| compound | symmetry | case | functional | result | experiment |
|---|---|---|---|---|---|
| TaCo3B2 | R-3m | - | DFT (r2SCAN) | shear modulus 179 GPa; Young's modulus 449 GPa | - |
| Li8TiP4 | P42mc | - | DFT (r2SCAN) | r2SCAN high-frequency relative permittivity 6.97 | - |
| HfMoO5 | Pnma | - | HSE06+D3 | volume 19 A^3/atom | - |
| TiCrSn4 | P6222 | - | DFT (r2SCAN) | formation enthalpy 0.0 eV per atom | - |
| BiPtS3 | C2/m | - | r2SCAN+rVV10 | volume 22 A^3/atom | - |
| SrCuRuO5 | C2/c | - | DFT (r2SCAN) | energy of the lowest non-altermagnetic order relative to the lowest altermagnetic order -17.2 meV per magnetic atom | - |
| Sc4As2S3 | R-3m | - | r2SCAN+rVV10 | net spin moment 0.0 μB per atom | - |
| NiAl2O5 | C2/m | - | r2SCAN+U | net spin moment 0.0 μB per atom | - |
| Bi2Cu2Se5 | P-3m1 | - | r2SCAN+rVV10 | formation enthalpy -0.3 eV per atom | - |
| FePdF6 | C2/c | - | r2SCAN+U | formation enthalpy -2.0 eV per atom | - |
| Fe7Si | Pm-3 | double counting: fixed, bands: pbesol, kelvin: 600 | PBEsol+DMFT at 600 K with a fixed double counting | percentage of magnetic-ion-derived states at the poorer edge of the DMFT gap Eg, reported as 0 if Eg is zero or set by a wide band 0.00 %; average long-lived magnetic moment of the Fe atoms from DMFT 1.54 μB | - |
| MoBr2F2 | Cmce | - | r2SCAN+U+rVV10 | shear modulus 13 GPa; Young's modulus 32 GPa | - |
| Ga3AlO3 | P63/mmc | - | DFT (r2SCAN) | crystallographic density Dx 5.68 g/cc; E_hull (compound itself excluded from the hull) 223 meV per atom; energy of cohesion 4.66 eV per atom; DOS at the Fermi level 0.11 per eV per atom | - |
| In3B4 | C2/m | - | DFT (r2SCAN) | crystallographic density Dx 5.74 g/cc; energy of cohesion 4.51 eV per atom; DOS at the Fermi level 0.20 per eV per atom | - |
| Nb3V2Te4 | C2/m | no spin | DFT (r2SCAN) | formation enthalpy -0.4 eV per atom | - |
| Mn3Pd | Pm-3n | (211) surface | DFT (r2SCAN) | vacuum work function 3.8 eV | - |
| MgTi2O5 | C2/m | - | DFT (r2SCAN) | calculated smallest direct band-gap energy Eg,dir 2.86 eV | MgTi2O5 (Cmcm): band gap 3.6 eV (298 K) |
| Bi2CdS4 | C2/m | - | G0W0 with spin-orbit coupling | calculated band-gap energy 1.6 eV | - |
| iron (Fe) | Im-3m | NM calculation | DFT (r2SCAN) | calculated band-gap energy 0.0 eV | Fe (Im-3m): band gap 0 eV (a metal, no gap) |
| Ra2TiO4 | Pnma | - | hybrid DFT (HSE06) | formation enthalpy -3.0 eV per atom | - |
| molybdenum trioxide (MoO3) | Cmcm | NM calculation | r2SCAN+rVV10 | calculated smallest direct band-gap energy Eg,dir 1.87 eV | MoO3 (orthorhombic alpha-MoO3, Pnma): smallest direct gap 3.2 eV (nanostructure, diffuse reflectance spectroscopy) |
| MgCoC | P3m1 | - | PET-OMat, harmonic, on a structure that the potential relaxed and DFT didn't | wavenumber of the lowest-lying q = 0 optical phonon computed with an ML potential (negative for an unstable mode) -22 cm⁻¹; highest Γ-point phonon frequency without LO-TO splitting (machine-learning potential) 1581 cm⁻¹; lowest phonon frequency at cell-doubling wavevectors from a machine-learning potential (negative if imaginary) -22 cm⁻¹; maximum phonon frequency (machine-learning potential) 1614 cm⁻¹ | - |
| Ba2BiGaO6 | Fm-3m | - | DFT (r2SCAN) | B0 137 GPa | - |
| ordered Hg0.25Zn0.75S | Pmn21 | - | hybrid DFT (HSE06) | calculated band-gap energy 2.4 eV | - |